{"compound": "Gd2C", "space_group": "R-3m", "method": "PBEsol", "magnetic moment [μB/atom]": 5.09, "observed": "saturation moment per atom = 5.2 μB (anti-CdCl2-type layered rhombohedral, single crystal, 2 K, vibrating sample magnetometry)"}
{"compound": "VW3S4Te4", "space_group": "P3m1", "method": "HSE06", "magnetic moment [μB/atom]": 0.15}
{"compound": "HfFePd6", "space_group": "P4/mmm", "method": "PBEsol+SOC", "magnetic moment [μB/atom]": 0.55}
{"compound": "MnIrNiAl", "space_group": "Pmmm", "method": "PBEsol+SOC", "magnetic moment [μB/atom]": 1.08}
{"compound": "AmOBr", "system": "sheet, +0.75% biaxial strain in its plane", "method": "HSE06", "magnetic moment [μB/atom]": 2.00}
{"compound": "La2NiVO6", "space_group": "R-3", "system": "at 4.5 GPa", "method": "HSE06", "magnetic moment [μB/atom]": 0.10}
{"compound": "V4ZrS10", "space_group": "P-3m1", "method": "rev-vdW-DF2", "magnetic moment [μB/atom]": 0.18}
{"compound": "ThCr2Si2-type NpCo2Si2", "method": "LDA", "remark": "not the ground state; doubtful: the run may have ended in a false, metastable or unconverged electronic or spin state", "magnetic moment [μB/atom]": 0.03}
{"compound": "CrTiN2", "space_group": "Pm", "system": "lattice fixed to that of CrWN2", "method": "HSE06", "magnetic moment [μB/atom]": 0.00}
{"compound": "Zr3Co3Zn2Hg", "space_group": "Amm2", "system": "-4.5% biaxial strain in the (001) plane, other dimensions held", "method": "PBEsol", "magnetic moment [μB/atom]": 0.02}
{"compound": "Mn2CoIn", "space_group": "F-43m", "system": "-1.2% biaxial strain parallel to (001)", "method": "PBEsol", "remark": "doubtful", "magnetic moment [μB/atom]": 0.48, "observed": "unstrained Mn2CoIn (F-43m): saturation moment per atom = 0.475 μB (polycrystal, 5 K, SQUID)"}
{"compound": "Mn4FeIr3", "space_group": "I4/mmm", "method": "r2SCAN-L", "magnetic moment [μB/atom]": 1.87}
{"compound": "FePd3", "space_group": "I4/mmm", "method": "HSE06", "magnetic moment [μB/atom]": 1.06, "observed": "FePd3 (Pm-3m): saturation moment per atom = 1.147 μB (experimental moment per unit cell)"}
{"compound": "RbK2Co3F9", "space_group": "P1", "method": "PBE+U", "magnetic moment [μB/atom]": 0.40}
{"compound": "PbMn2F6", "space_group": "P-31m", "method": "WC", "magnetic moment [μB/atom]": 1.11}
{"compound": "Sc3CrN4", "space_group": "P2/c", "method": "PBEsol", "magnetic moment [μB/atom]": 0.00}
{"compound": "Mn3N", "space_group": "P6322", "method": "PBEsol", "magnetic moment [μB/atom]": 0.64}
{"compound": "Mn2CrSiS6", "space_group": "R3", "method": "HISS", "magnetic moment [μB/atom]": 1.20}
{"compound": "Cr4Al3", "space_group": "I4/mmm", "method": "PBEsol", "magnetic moment [μB/atom]": 0.11}
{"compound": "Ni4Cu2InGa", "space_group": "I4/mmm", "system": "on the lattice of Pt4Cu2InGa", "method": "PBEsol", "magnetic moment [μB/atom]": 0.00}
{"compound": "TiFeNiZn", "space_group": "F-43m", "system": "on the lattice of TiFeNiAl", "method": "PBEsol", "remark": "doubtful", "magnetic moment [μB/atom]": 0.00}
{"compound": "Co8Pt", "space_group": "I4/mmm", "system": "+1% strain along the [110] axis, no transverse cell relaxation", "method": "r2SCAN", "magnetic moment [μB/atom]": 1.67}
{"compound": "Co4Al3Ge", "space_group": "Pmmm", "system": "-3% strain along the [001] axis, no transverse cell relaxation", "method": "WC", "magnetic moment [μB/atom]": 0.15}
{"compound": "Fe3C", "space_group": "P6322", "system": "-0.75% biaxial strain parallel to (0001)", "method": "SCAN", "magnetic moment [μB/atom]": 1.66, "observed": "unstrained Fe3C (cementite, Pnma): saturation moment per atom = 1.2 μB (291 K, average per Fe atom at 18 C)"}